Calculated properties

Ni3Ti2 (C2/m); DFT (r2SCAN); V/N: 12.5 A^3/atom
W2Ta (Cmmm); RPA@r2SCAN; E_form: -0.08 eV per atom
La3MnSb (P4mm); DFT (r2SCAN); electronic density of states near the Fermi level (within about 0.2 eV): 0.635 states/eV per atom
W2TiCN2 (P3m1); hybrid DFT (HSE06); E_form: -0.59 eV per atom
SrBaNa2Sb2 (P-4m2), with the lattice vectors of Na2BaSrAs2; HISS; computed direct band gap: 2.075 eV
RhNaO2 (R3m); revTPSS; V/N: 11.1 A^3/atom; vs measured: RhNaO2 (R-3m): volume 10.75 Å³/atom (diffraction)
Y3Mg2In (P4/mmm), on the lattice of Y3Ag2In; DFT (PBEsol); ρab (phonon-limited, 300 K): 78.17 micro-ohm cm; ρph(300 K) along c: 67.94 micro-ohm cm; EPC constant λ: 0.585; electron mean free path λ (300 K): 2.666 nm
ordered Sc2Se1.75S1.25 (C2); MACE-MPA-0 (machine-learned potential); V/N: 23.2 A^3/atom
CdBe4Te5 (I-4m2); DFT (LDA); electron band mass: 0.37 mₑ
Al2GeTe (I-42d); SCAN (remark: doubtful: it includes the strain energy of another functional's geometry); E_form: -0.24 eV per atom
ordered TiSb0.5P0.5 (P63/mmc), with the lattice vectors of Zr2SbP; DFT (PBEsol); electronic density of states near the Fermi level (within about 0.2 eV): 0.501 states/eV per atom
SnAgLaSr (F-43m); r2SCAN-L; V/N: 30.4 A^3/atom
Pt2VS5Se (P3m1); r2SCAN+D3(BJ); E_form: -0.65 eV per atom
In4N3P (Cm); DFT (r2SCAN); Voigt–Reuss–Hill shear modulus: 43.81 GPa; polycrystalline Young's modulus (Hill): 115.9 GPa; Poisson's ratio from the Hill-averaged bulk and shear moduli: 0.323; Vickers hardness HV from an empirical formula: 6.616 GPa; polycrystalline P-wave velocity: 5.205 km/s; shear sound speed (polycrystalline): 2.662 km/s
Cu5Pt (P4/mmm); PET-MAD-S 1.6 (machine-learned potential); V/N: 12.2 A^3/atom
PbCsO6I (P312), at 5 GPa; DFT (PBEsol); static εr: 8.4